First-principles data

PBE predicts that Pb_Al (site 2 of 2) in orthorhombic ScAl3N4 (Pmm2, No. 25) (on 1 of 12 sublattice sites) has a total magnetic moment per cell of 0.924 μ_B and a maximum site-projected spin moment of 0.161 μ_B.

LDA gives a two-dimensional (2D) nanosheet of monoclinic Mo2ReS6 (Cm, No. 8) (thickness 1 layer) a density of states N(E) averaged over approximately E_F ± 0.2 eV of 0.492 states/eV per atom.

PBE gives neutral V_Ru (site 3 of 3) in hexagonal Ru5Pt (P-6m2, No. 187) (+1.5% biaxial strain in the (0001) plane, 24-atom supercell) a mean outward relaxation of the nearest neighbours around the defect of -0.032 Å and a maximum host-atom displacement Δr_max of 0.067 Å.

PBE gives trigonal TaSi3C4(11-20) (P3m1, No. 156) (6.3 Å slab) (remark: doubtful: it includes the strain energy of another functional's geometry) a surface energy per unit area of 2.13 J/m².

r2SCAN predicts that orthorhombic HfZrAu3In3 (Fmm2, No. 42) has a density of states N(E) averaged over approximately E_F ± 0.4 eV of 0.562 states/eV per atom and an excess enthalpy over a mechanical mixture of P-4m2 Zr2Au3In3 and P-4m2 Hf2Au3In3 of -0.245 meV/atom.

r2SCAN gives rhombohedral Ga3AlS6 (R3, No. 146) a lattice parameter a of 6.117 Å, a cell length c of 16.59 Å, a crystal density of 3.972 g/cc, a nearest-neighbor distance averaged over all atoms of 2.382 Å and a mean Ga–neighbor distance (6 nearest neighbors) of 2.466 Å.

PBE gives Ge_N (site 1 of 4) in trigonal YGa3N4 (P3m1, No. 156) (dopant: Ge, 6.25%) a total magnetic moment per cell of 1.019 μ_B and a maximum site-projected spin moment of 0.162 μ_B.

HSE06+D3(BJ) gives a two-dimensional (2D) nanosheet of rhombohedral CdCl2 (R-3m, No. 166) (3-layer slab) an ionization energy of 8.92 eV.

MACE-MPA-0 (machine-learned potential) predicts that Ba3EuO4 (Pm-3m) has a heat of formation of -2.61 eV/atom.

r2SCAN predicts that α-GeS (remark: doubtful: it includes the strain energy of another functional's geometry) has a heat of formation of -0.27 eV/atom. Measurements on it find a formation enthalpy of -69 kJ/mol, or -0.358 eV/atom (298 K).

PBEsol predicts that monoclinic HfTiO4(100) (C2, No. 5) (9.7 Å slab) has an electron affinity χ of 4.57 eV.

PBE+D3(BJ) predicts that monoclinic BiSb3Se4Te2 (Pm, No. 6) (remark: doubtful: the gap is so narrow that the bands may be inverted) has an electron effective mass m* of 0.12 m0.

r²SCAN+D3(BJ) predicts that a sheet of VMoO5 (P4/n) (2 layers) has an ionization energy of 6.44 eV.

PBE predicts that tetragonal SrCoNiAs2 (I-4m2, No. 119) has a total magnetic moment per atom of 0.24 μB/atom.

PBEsol predicts that the (001) surface of Co2GeSi (P21) (13.5 Å film) has a surface energy per unit area of 2.22 J/m².

r2SCAN gives neutral C_i in trigonal TiPdGe (P31m, No. 157) (27-atom host supercell) a density of states N(E) averaged over approximately E_F ± 0.4 eV of 0.534 states/eV per atom.

LDA predicts that neutral Li_i in ZB InP (P-rich environment, 32 atoms per supercell) (remark: doubtful: it includes the strain energy of another functional's geometry) has an E_form of -0.07 eV.

PBE predicts that Zn_Al (next to 2 As and 2 P) in triclinic Ga3Al3P5As (P1, No. 1) (on 1 of 6 sublattice sites) has a computed largest spacing between adjacent energy levels near the Fermi level of 1.181 eV and a computed electronic gap between occupied and empty levels of 0.000 eV.

LDA predicts that hexagonal MnBi (P63/mmc, No. 194) has a density of states N(E) averaged over approximately E_F ± 0.2 eV of 0.635 states/eV per atom, an avg. Fermi velocity v_F of 4.649 10⁵ m/s, a spin polarization near E_F of -10.13 % and a maximum site-projected spin moment of 3.216 μ_B. Experimentally, MnBi (P63/mmc) has an ordered moment of 3.5 μB (single crystal, for Mn, 300 K, single-crystal neutron diffraction).

PBE predicts that As_S (next to 1 Cd and 3 Zn) in trigonal CdZn2S3 (P3m1, No. 156) (dopant: As, 16.7%) has a lattice parameter a of 3.942 Å, a cell length c of 10.04 Å, an avg. dopant–NN distance (4 neighbors) of 2.555 Å and a relative change in volume per atom of 2.051 %.

PBEsol gives the (001) surface of Ru (Fm-3m) (20.7 Å film) (remark: doubtful) a density of states N(E) averaged over approximately E_F ± 0.2 eV of 1.245 states/eV per atom.

PBEsol predicts that orthorhombic Ta2AsP(010) (Imm2, No. 44) (3.4 Å slab) (remark: doubtful: it includes the strain energy of another functional's geometry) has a surface energy per unit area of 2.06 J/m².

LDA gives rhombohedral HgZnTe2(11-20) (R3m, No. 160) (4.4 Å slab) a surface energy per unit area of 0.27 J/m².

PBEsol predicts that the (100) surface of ScAu2 (I4/mmm) (8.8 Å film) has a surface energy per unit area of 1.80 J/m².

EAM (force field) predicts that the (110) surface of L10 PtPd (P4/mmm) (13.6 Å film) has a surface energy per unit area of 2.01 J/m².

LDA gives YInSi2O7 (C2) a computed band gap of 3.69 eV.

HSE03 gives the (100) surface of TiSnO4 (I-4m2) (3.8 Å film) an electron affinity χ of 4.49 eV.

SevenNet-l3i5+D3(BJ) (machine-learned potential) predicts that Cl_Se (site 2 of 3) in monoclinic Sb4SSe3I4 (Pm, No. 6) (on 1 of 6 sublattice sites) has an energy of substitution of -0.48 eV.

PBE predicts that NiCu2 (C2/m) has a heat of formation of 0.01 eV/atom.

PBE predicts that rhombohedral Al2PAs (R3m, No. 160) (+1.2% biaxial epitaxial strain on (0001), i.e. {111} referred to the cubic parent cell) has a computed largest spacing between adjacent energy levels near the Fermi level of 1.455 eV and a computed electronic gap between occupied and empty levels of 1.455 eV.

revPBE predicts that HfZrO4 (Pc) (remark: doubtful: it includes the strain energy of another functional's geometry) has an excess enthalpy over a mechanical mixture of P21/c HfO2 and P21/c ZrO2 of 0.533 meV/atom.

MACE-MPA-0+D3(BJ) (machine-learned potential) gives rhombohedral ZnZrO3 (R3c, No. 161) a bulk elastic modulus of 162 GPa.